Calculated properties

[r²SCAN] Pb3ZnS2Se2 (#160): volume = 25.9 Å³/atom
[GGA-PBEsol] A15 Cr3Pt (Pm-3n), at 2.5 GPa: volume = 12.2 Å³/atom [measured: Cr3Pt (Pm-3n) at ambient pressure: volume = 13.08 Å³/atom (diffraction)]
[r²SCAN] In4NPSb2 (R3m), +3% biaxial strain in the (0001) plane: volume = 28.6 Å³/atom
[GGA-PBEsol] MgLi2SiS4 (I-42m): volume = 19.7 Å³/atom